Calculated properties

Formula, Symmetry, System, expt., Method, Remark, Result
GaAl2BN4, I-42m, -, -, revTPSS, -, hole conductivity effective mass (directional harmonic mean) 0.581 m_e
hexagonal Li3P, "P63/mmc, no. 194", "biaxial ε∥ = +0.5%, (11-20) plane", -, WC, -, hole conductivity effective mass (directional harmonic mean) 0.644 m_e
NaInO2, "R-3m, no. 166", -0.75% uniaxial deformation along [0001], -, DFT-PBEsol, doubtful, hole conductivity effective mass (directional harmonic mean) 1.416 m_e
Ga2S3, "R-3c, no. 167", -, -, DFT (LDA), -, hole conductivity effective mass (directional harmonic mean) 0.535 m_e
rock-salt SrTe, "Fm-3m, no. 225", -, -, WC, -, hole conductivity effective mass (directional harmonic mean) 0.328 m_e
GaAl2N3, "P3m1, no. 156", -, -, DFT-PBE, doubtful, hole conductivity effective mass (directional harmonic mean) 0.556 m_e
zinc-blende AlP, F-43m, at 2 GPa, -, PBEsol+D3, -, hole conductivity effective mass (directional harmonic mean) 0.352 m_e
RbICl2, R-3m, -, -, DFT-PBEsol, -, hole conductivity effective mass (directional harmonic mean) 1.246 m_e; Voigt–Reuss–Hill shear modulus 4.94 GPa; VRH-averaged elastic modulus E 13.00 GPa; elastic modulus C11 19.25 GPa; elastic modulus C12 10.64 GPa
zinc-blende GaAs, F-43m, -4.5% biaxial strain in the (111) plane, unstrained GaAs (F-43m): hole mass 0.5 m_e (298 K), r2SCAN+rVV10, -, hole conductivity effective mass (directional harmonic mean) 0.148 m_e; elastic strain energy 55.59 meV per atom; mean in-plane stress (negative in compression) -9.414 GPa
zinc-blende BP, -, +0.8% uniaxial deformation along [001], -, DFT (r2SCAN), -, hole conductivity effective mass (directional harmonic mean) 0.267 m_e; elastic strain energy 0.758 meV per atom; tension-positive uniaxial stress 2.709 GPa
ordered AlP0.5As0.5, "P3m1, no. 156", "biaxial ε∥ = +1.2%, (11-20) plane", -, DFT-PBEsol, -, hole conductivity effective mass (directional harmonic mean) 0.316 m_e; elastic strain energy 2.970 meV per atom; mean in-plane stress (negative in compression) 1.871 GPa
Cu2O, "Pn-3m, no. 224", "biaxial ε∥ = -0.5%, (001) plane", unstrained Cu2O (Pn-3m): hole mass 0.58 m_e (cyclotron resonance), DFT-PBEsol, -, hole conductivity effective mass (directional harmonic mean) 0.358 m_e; elastic strain energy 0.121 meV per atom; mean in-plane stress (negative in compression) -0.198 GPa
Mg3SbAs, "C2/m, no. 12", -, -, DFT (LDA), -, hole conductivity effective mass (directional harmonic mean) 0.168 m_e
Li4H3I, "Pm-3m, no. 221", -, -, DFT-PBEsol, doubtful, hole conductivity effective mass (directional harmonic mean) 0.752 m_e
LiN3, R-3m, -, -, DFT-PBEsol, doubtful, hole conductivity effective mass (directional harmonic mean) 2.012 m_e
zinc-blende CdS, F-43m, "-3.6% biaxial strain in the (001) plane, other dimensions held", "unstrained CdS (wurtzite, zincblende): hole mass 0.8 m_e (300 K)", revTPSS, -, hole conductivity effective mass (directional harmonic mean) 0.311 m_e; elastic strain energy 27.74 meV per atom; mean in-plane stress (negative in compression) -4.942 GPa
wurtzite ZnO, P63mc, at 5 GPa, "ZnO (wurtzite, P63mc) at ambient pressure: hole mass 0.59 m_e (single value)", DFT-PBEsol, -, hole conductivity effective mass (directional harmonic mean) 0.413 m_e
InAlPAs, Pmm2, "-1.5% biaxial strain in the (001) plane, other dimensions held", -, RPBE, -, hole conductivity effective mass (directional harmonic mean) 0.185 m_e; elastic strain energy 5.061 meV per atom; mean in-plane stress (negative in compression) -2.176 GPa
GaB2N2P, I-4m2, -, -, DFT-PBE, -, hole conductivity effective mass (directional harmonic mean) 0.344 m_e
zinc-blende ZnSe, "F-43m, no. 216", "biaxial ε∥ = +2.25%, (001) plane", "unstrained ZnSe (F-43m): shear modulus 28.9 GPa (polycrystal, ultrasonic pulse-echo overlap), Young's modulus 70.3 GPa, Poisson's ratio 0.28 (polycrystal, CVD); unstrained ZnSe (zincblende, F-43m): hole mass 0.6 m_e (300 K)", DFT-PBEsol, -, hole conductivity effective mass (directional harmonic mean) 0.203 m_e; Voigt–Reuss–Hill shear modulus 28.39 GPa; VRH-averaged elastic modulus E 73.69 GPa; elastic strain energy 4.681 meV per atom; ν_VRH 0.298
cubic GaSb, -, external pressure of 2 GPa, "GaSb (cubic, F-43m) at ambient pressure: hole mass 0.4 m_e", MS2, -, hole conductivity effective mass (directional harmonic mean) 0.085 m_e
B1 KH, -, -, -, DFT-PBE, -, hole conductivity effective mass (directional harmonic mean) 1.236 m_e; Voigt–Reuss–Hill shear modulus 10.61 GPa; VRH-averaged elastic modulus E 25.35 GPa; elastic modulus C11 28.63 GPa; elastic modulus C12 6.46 GPa; elastic modulus C44 10.30 GPa
cubic BAs, -, -, -, DFT (r2SCAN), -, hole conductivity effective mass (directional harmonic mean) 0.221 m_e
CaMg2Bi2, "P-3m1, no. 164", external pressure of 4 GPa, "CaMg2Bi2 (P-3m1) at ambient pressure: hole mass 0.46 m_e (single crystal, density-of-states mass from room-temperature Seebeck and Hall data)", DFT (LDA), -, hole conductivity effective mass (directional harmonic mean) 0.147 m_e
zinc-blende ZnS, "F-43m, no. 216", -, "hole mass 0.59 m_e (zincblende, 300 K)", rev-vdW-DF2, -, hole conductivity effective mass (directional harmonic mean) 0.355 m_e
rhombohedral NaN3, -, external pressure of 2.5 GPa, -, DFT-PBEsol, -, hole conductivity effective mass (directional harmonic mean) 2.043 m_e
Al4P3As, P-4m2, -, -, DFT-PBEsol, -, hole conductivity effective mass (directional harmonic mean) 0.330 m_e; Voigt–Reuss–Hill shear modulus 44.15 GPa; VRH-averaged elastic modulus E 112.5 GPa; elastic modulus C11 151.1 GPa; elastic modulus C12 35.44 GPa
zinc-blende CdTe, -, external pressure of 4 GPa, CdTe (F-43m) at ambient pressure: hole mass 0.72 mₑ (of the heavy hole), r2SCAN+rVV10, -, hole conductivity effective mass (directional harmonic mean) 0.212 m_e
delafossite CuRhO2, "R-3m, no. 166", -, -, DFT-PBE, doubtful, hole conductivity effective mass (directional harmonic mean) 2.264 m_e
Na2O, Fm-3m, at 15 GPa, -, PBE+D3(BJ), doubtful, hole conductivity effective mass (directional harmonic mean) 6.117 m_e
ScAl2N3, "P3m1, no. 156", -, -, PBE+D2, -, hole conductivity effective mass (directional harmonic mean) 1.788 m_e
2H-SnS2, P-3m1, +1% biaxial strain in the (0001) plane, -, PBE+D3, -, hole conductivity effective mass (directional harmonic mean) 0.407 m_e; elastic strain energy 1.962 meV per atom; mean in-plane stress (negative in compression) 1.330 GPa